With r2SCAN, we obtain for L12 TaCo3 (Pm-3m) a C11 of 295 GPa, a C12 of 230 GPa and a C44 of 175 GPa.

With r2SCAN, we obtain for Ti2NbV (F-43m) a TC of 1130 K, a mean-field estimate of the ordering temperature of 1500 K and a width of the magnon spectrum of 326 meV.

With r2SCAN+rVV10, we obtain for Rb2HgBr3Cl (Immm) an electron DOS mass mde of 0.54 mₑ, an effective density of states in the conduction band at room temperature of 1e+19 cm⁻³, an energy distance from the lowest conduction band to the next of 3.14 eV, a hole effective mass mp* of 0.58 mₑ, a hole density-of-states effective mass of 1.6 mₑ and an effective density of states for holes at room temperature of 4.9e+19 cm⁻³.

Calculations on Li2AgPbF8 (Cmmm) with r2SCAN yield an E_hull of 57 meV/atom, an E_coh per atom of 3.58 eV/atom, a density of 5.25 g cm⁻³ and a formation enthalpy with spin-orbit coupling of -2.229 eV/atom.

Calculations on mercury(II) sulfate (HgSO4) (Pmn21) with HSE06 yield a calculated band gap of 3.2 eV. Measurements on HgSO4 (Pmn21) find a band gap of 4.13 eV (298 K, UV-Vis-NIR transmittance).

Calculations on Ni3Zn3Ge (R-3m) with r2SCAN yield an ε″ (interband, 3 eV) of 5.7 and an ε″ (interband, 5 eV) of 8.7.

With r2SCAN+rVV10, we obtain for C12H13NO3 (P21) a mean Bader charge on carbon atoms of 0.31 e, a mean Bader charge on hydrogen atoms of 0.09 e, a mean Bader charge on oxygen atoms of -1.21 e and a mean Bader charge on nitrogen atoms of -1.31 e.

Calculations on K2TlPu3O12 (R-3m) with r2SCAN+U yield a formation energy of -2.2 eV/atom.

With r2SCAN, we obtain for NbRhPtZn (I-4m2) a compression modulus of 229 GPa.

Calculations on Cs2U2Te5 (Cmce) with r2SCAN+rVV10 yield a magnitude of the spin contribution to the uranium magnetic moment in the presence of SOC of 2.15 μ_B, a magnitude of the spin contribution to the tellurium magnetic moment in the presence of SOC of 0.13 μ_B and a total spin moment M_spin with spin–orbit coupling (SOC) of 3.90 μB per formula unit.

With r2SCAN+rVV10, we obtain for Ra2MgSb2 (Ibam) an E_hull of 0.0 meV/atom, an E_coh per atom of 3.22 eV/atom, a density of 6.00 g cm⁻³ and a formation enthalpy with spin-orbit coupling of -1.073 eV/atom.

Calculations on HfFe4P2 (P42/mnm) with r2SCAN yield a hafnium site moment of -0.12 μ_B and an iron site moment of 2.42 μ_B.

With r2SCAN+U, we obtain for Bi25FeO39 (R3) a saturation magnetization of 0.054 T.

With r2SCAN, we obtain for the 155Gd Mössbauer spectrum of GdMn4Al8 (I4/mmm) a Gd isomer shift relative to the SmPd3 source of 0.47 mm/s, a nuclear quadrupole coupling constant of gadolinium of 4.25 mm/s, a Vzz at the Gd nucleus of 9.66 ×10²¹ V/m² and an asymmetry parameter of the electric field gradient at Gd of 0.00.

Calculations on Zr6AlN (R-3) with r2SCAN yield a DOS at EF of 0.87 per eV per atom.

With r2SCAN+U+rVV10, we obtain for vivianite (Fe3(PO4)2·8H2O) a Curie–Weiss temperature of -16 K.